Simulation summary

r2SCAN+rVV10 gives FePb₂C₆N₆ (space group P3̄) an E_f of 0.14 eV/atom. DFT-HSE06 gives Hg₃GeS₂Se₂ (space group Cmmm) (remark: doubtful: it includes the strain energy of another functional's geometry) an E_f of -0.06 eV/atom. DFT-r2SCAN predicts that CuAg7 (space group I4/mmm) (remark: doubtful: it includes the strain energy of another functional's geometry) has an E_f of 0.06 eV/atom. MS-B86bl gives Fe₂PbSi (space group P4/mmm) an E_f of 0.24 eV/atom. DFT-PBEsol predicts that In₃GaBP₅ (space group R3m) has an E_f of -0.04 eV/atom. DFT-r2SCAN predicts that Co₆HfZrTiSi₆ (space group Fmm2) has an E_f of -0.67 eV/atom. DFT-PBEsol gives RbBaHgBi (space group F4̄3m) an E_f of -0.59 eV/atom. DFT-r2SCAN predicts that Pt₈Zr (space group I4/mmm) has an E_f of -0.55 eV/atom. DFT-PBEsol gives CoAl₂ (space group Fm3̄m) an E_f of -0.26 eV/atom. rev-vdW-DF2 gives W2Se3I2Br2 (space group P1) an E_f of -0.19 eV/atom. DFT-PBEsol predicts that CrW3C2N2 (space group P-6m2) has an E_f of -0.31 eV/atom. RPA@r2SCAN predicts that CrB₂ (space group R3̄m) has an E_f of -0.38 eV/atom. Experiment gives CrB2 (P6/mmm) a formation enthalpy of -119 kJ/mol (at 298 K, by solute-solvent drop calorimetry). MACE-MPA-0 (machine-learned potential) gives TiPdSi (space group P63mc) (remark: doubtful: it relaxed to a cell whose proportions differ from the given one's by over 8%) an E_f of -0.75 eV/atom. DFT (LDA) gives HfZrSnSe6 (space group P3m1) (remark: doubtful: it includes the strain energy of another functional's geometry) an E_f of -0.77 eV/atom. MACE-MPA-0 (machine-learned potential) predicts that Nb5Co2 (space group I4/mmm) has an E_f of -0.04 eV/atom. optB86b-vdW gives Mg₃HfTi₂Pt₆ (space group Cmmm) (remark: doubtful: it includes the strain energy of another functional's geometry) an E_f of -0.93 eV/atom.